Calculated properties

NaCl-type indium(III) arsenide; GFN1-xTB (tight binding); mean atomic volume: 19.5 Å3/atom; vs observed: InAs (F-43m): volume = 27.79 Å³/atom (diffraction)
orthorhombic GeO6Si2 [#21]; DFT-LDA; mean atomic volume: 14.4 Å3/atom
Heusler Ni2MnSn [Fm-3m]; WC; mean atomic volume: 13.3 Å3/atom; vs observed: volume = 13.85 Å³/atom (diffraction)
hexagonal MgS (magnesium sulphide) [#186], starting from the P63mc structure; r²SCAN+D3(BJ); mean atomic volume: 22.3 Å3/atom; vs observed: MgS (Fm-3m): volume = 17.61 Å³/atom (diffraction)
cubic CGe3Si4 [#215], under biaxial strain of +1.5% in the (001) plane; GFN1-xTB (tight binding); mean atomic volume: 19.8 Å3/atom
monoclinic Ge3Ni5 [#15]; TPSS; mean atomic volume: 12.1 Å3/atom
cubic Br6PTl3 [#225], pressure: 1 GPa; DFT (PBE); mean atomic volume: 34.3 Å3/atom
trigonal Ge2O8SiZr [#143]; rigid-ion Morse (force field); mean atomic volume: 21.9 Å3/atom
Ti8C5 [R-3m]; revPBE; mean atomic volume: 12.6 Å3/atom
PbCa2F6 [P-3m1]; PET-MAD-S 1.6 (machine-learned potential); mean atomic volume: 14.8 Å3/atom
orthorhombic In4LuNi2 [#62]; DFT (PBE); mean atomic volume: 19.8 Å3/atom
monoclinic AlGaO3 [#8], ε_[010] = +2%, uniaxial; MACE-MPA-0+D3(BJ) (machine-learned potential); mean atomic volume: 10.2 Å3/atom
GeNiSi [F-43m], -1% biaxial strain in the (001) plane; PET-MAD-S 1.6 (machine-learned potential); mean atomic volume: 13.9 Å3/atom
anatase titania [#141]; PBE+D3(BJ); mean atomic volume: 11.4 Å3/atom; vs observed: volume = 11.35 Å³/atom (298 K, diffraction)
tetragonal O6PbSrTi2 [#123], under biaxial strain of +2% in the (001) plane; MACE-MPA-0+D3(BJ) (machine-learned potential); mean atomic volume: 12.5 Å3/atom
tetragonal SeTe [#123]; LAK; mean atomic volume: 28.6 Å3/atom
tetradymite-type Sb2SeTe2, ε_[0001] = +1.2%, uniaxial; DFT-LDA; mean atomic volume: 29.0 Å3/atom; vs observed: unstrained Sb2SeTe2 (R-3m): volume = 30.32 Å³/atom (302 K, diffraction)
monoclinic SSe2TeZn4 [#5]; PET-OMat-S (machine-learned potential); mean atomic volume: 24.1 Å3/atom
monoclinic GeSi7Sn4 [#6], under biaxial strain of -2% in the (001) plane; PET-OMAD-S (machine-learned potential); mean atomic volume: 23.8 Å3/atom
trigonal Ge4Si3Sn [#156]; PET-OMAD-S (machine-learned potential); mean atomic volume: 22.9 Å3/atom
HgCd2S2Se [P3m1], -1.6% biaxial strain in the (0001) plane; DFT (PBEsol); mean atomic volume: 25.6 Å3/atom
rhombohedral LiNbSe3 [#167], pressure: 4 GPa; DFT (PBEsol); mean atomic volume: 20.8 Å3/atom
tetragonal Ba2O6TiZr [#123], ε_[110] = +2%, uniaxial; DFT (PBEsol); mean atomic volume: 13.7 Å3/atom
Ta3MoO6 [R3], +0.5% uniaxial strain along [0001]; DFT (PBEsol); mean atomic volume: 11.2 Å3/atom